Computed values

compound & space group & system & functional & result & measured \\
\hline
C$_5$H$_6$O$_2$ & P2$_1$/c & at 4.5 GPa & HSE06+D3(BJ) & mean atomic volume 7.2 A^3/atom & C5H6O2 (P21/c) at ambient pressure: volume = 9.14 Å³/atom (163 K, diffraction) \\
Ni$_4$Y$_3$As$_4$ & Immm & - & DFT-r2SCAN & ΔE$_f$ -1.04 eV per atom & - \\